{"formula": "HfGeTe", "sg": "P4/nmm", "xc": "PBEsol", "volume [Å³ per atom]": 20.7, "experiment": "volume = 21.22 Å³/atom (diffraction)"}
{"formula": "MoPt₃", "sg": "C2/m, #12", "xc": "r2SCAN", "volume [Å³ per atom]": 15.2}
{"formula": "BiGeSbO₆", "sg": "P3̄1c, #163", "xc": "HSE06", "volume [Å³ per atom]": 12.7}
{"formula": "ordered PdHg₀.₇₅Cd₀.₂₅", "sg": "I4/mmm, #139", "xc": "r2SCAN", "volume [Å³ per atom]": 17.3}
{"formula": "Ca₁₂Cr₁₁TaO₄₈", "sg": "C222, #21", "xc": "r2SCAN+U", "volume [Å³ per atom]": 13.8}
{"formula": "LiBi₂Te₄", "sg": "R3̄m, #166", "xc": "r2SCAN+rVV10", "volume [Å³ per atom]": 31.1}
{"formula": "Ba6Ca2As2Te5", "sg": "R-3m", "xc": "r2SCAN+rVV10", "volume [Å³ per atom]": 39.5}
{"formula": "Co₃NiSi₁₀", "sg": "P3̄m1, #164", "xc": "r2SCAN", "volume [Å³ per atom]": 13.4}
{"formula": "Ta2Te3", "sg": "C2/m", "xc": "r2SCAN+D4", "volume [Å³ per atom]": 26.8, "experiment": "volume = 25.83 Å³/atom (diffraction)"}
{"formula": "Y₃W₂SbO₁₂", "sg": "P2, #3", "xc": "r2SCAN", "volume [Å³ per atom]": 12.6}
{"formula": "Zr₁₅Co₁₃Bi₁₅", "sg": "R3m, #160", "xc": "r2SCAN", "volume [Å³ per atom]": 20.4}
{"formula": "RuRh", "sg": "P3̄m1, #164", "xc": "r2SCAN", "volume [Å³ per atom]": 13.6}
{"formula": "H2SiCO", "sg": "I4/m", "case": "no spin", "xc": "r2SCAN+rVV10", "volume [Å³ per atom]": 10.0}
{"formula": "TlAl7P8S32", "sg": "P-4", "xc": "HSE06+D3", "volume [Å³ per atom]": 21.5}
{"formula": "Y₁₂Hf₁₅N₂₈", "sg": "R3̄, #148", "xc": "r2SCAN", "volume [Å³ per atom]": 12.9}
{"formula": "Dy₂CuGa₂O₇", "sg": "Pnnm, #58", "xc": "r2SCAN", "volume [Å³ per atom]": 12.3}
{"formula": "NiPdSi₂", "sg": "P2₁/m, #11", "xc": "r2SCAN", "volume [Å³ per atom]": 13.4}
{"formula": "In₃TeSe₃", "sg": "R3̄, #148", "xc": "r2SCAN+rVV10", "volume [Å³ per atom]": 29.6}
{"formula": "OsIr₃Pt₄Si₄", "sg": "P4̄3m, #215", "xc": "OFR2", "volume [Å³ per atom]": 14.9}
{"formula": "ZnSnN₂", "sg": "Pmc2₁, #26", "xc": "r2SCAN", "volume [Å³ per atom]": 13.4}
{"formula": "Ca6HfO8", "sg": "Fm-3m", "xc": "HSE06", "volume [Å³ per atom]": 14.5}
{"formula": "Y₅PdGe₂", "sg": "Cmcm, #63", "xc": "r2SCAN", "volume [Å³ per atom]": 25.3}
{"formula": "Ti₅Os₂O₂", "sg": "P4/mmm, #123", "xc": "r2SCAN", "volume [Å³ per atom]": 12.7}
{"formula": "Hf3Os2Sn2", "sg": "I4/mmm", "xc": "r2SCAN", "volume [Å³ per atom]": 20.4}